TM predicts that Zr3Ti6CN2 (C2/m, No. 12) ((001) plane strained biaxially by +2.4%) has a density of states within about 0.4 eV of the Fermi level of 0.727 states/eV per atom, an energy relative to the unstrained cell of 14.51 meV/atom and a mean in-plane stress, positive in tension of 6.368 GPa.

HSE06+BSE predicts that K2AcLuSe4 (P2/m) has a refractive index at 589 nm with excitons of 2.589.

HSE06+D3(BJ) gives LiSeO3F (C2/m) a computed band gap of 6.11 eV.

PET-OMAD-S (machine-learned potential) gives LiO (P-62m) (+1% uniaxial strain along [1-100]) a volume of 8.1 Å³/atom. Experimentally, unstrained LiO (P63/mmc) has a volume of 8.37 Å³/atom (diffraction).

LDA gives ordered HgS0.25Se0.25Te0.5 (Amm2, No. 38) a volume of 29.9 Å³/atom.

optB86b-vdW gives BaAu2Bi2 (P2_1/m, No. 11) a computed band gap of 0.00 eV.

r²SCAN+rVV10+SOC gives 2H-WTe2 a volume of 25.7 Å³/atom.

r²SCAN gives HfRhCuSi2 (I-4m2, No. 119) a volume of 14.5 Å³/atom.